First-principles data

Q: What does r²SCAN+rVV10 give for hexagonal K3Bi (P63/mmc)?
A: The volume per atom is 44 Å^3/atom.
When K3Bi (P63/mmc) is measured, the volume is 45.17 Å³/atom (diffraction).

Task: estimate the r²SCAN result for tetragonal AgAu₇Al₂ (I4/mmm).
Answer: volume per atom 18 Å^3/atom

Q: What does r²SCAN give for hexagonal Ta₃SnC₂ (P6₃/mmc)?
A: The volume per atom is 14 Å^3/atom.

Q: What does r²SCAN give for hexagonal NdAuPb (P6₃/mmc)?
A: The volume per atom is 26 Å^3/atom.

Q: What does r²SCAN+rVV10 give for triclinic C₂₈H₂₂Br₄O₄ (P1̄)?
A: The volume per atom is 10 Å^3/atom.

Task: estimate the r²SCAN result for orthorhombic SrCu₂In₄ (Pnma).
Answer: volume per atom 22 Å^3/atom

Task: estimate the r²SCAN result for tetragonal CaMoNiP₂ (I4̄m2).
Answer: volume per atom 17 Å^3/atom

Q: What does r²SCAN+rVV10 give for hexagonal KSnBi (P6₃mc)?
A: The volume per atom is 38 Å^3/atom.

Task: estimate the r²SCAN result for orthorhombic RaNb₂Xe₅F₂₂ (Fmmm).
Answer: volume per atom 20 Å^3/atom

Q: What does r²SCAN give for hexagonal Sc₃RhGa₃Si₂ (P6̄2m)?
A: The volume per atom is 17 Å^3/atom.

Task: estimate the r²SCAN result for tetragonal La₅Au₄In (P4/mmm).
Answer: volume per atom 28 Å^3/atom

Q: What does r²SCAN give for orthorhombic NiIr₃Ga₃ (Cmmm)?
A: The volume per atom is 14 Å^3/atom.

Task: estimate the r²SCAN result for LuAgO2 (P63/mmc).
Answer: volume per atom 16 Å^3/atom

Q: What does r²SCAN give for Nb2MnRu (P4/mmm)?
A: The volume per atom is 15 Å^3/atom.

Task: estimate the r²SCAN+rVV10 result for Rb3LaU2Se6 (C2/m).
Answer: volume per atom 33 Å^3/atom

Q: What does r²SCAN give for monoclinic Ni₅Ir (Cm)?
A: The volume per atom is 11 Å^3/atom.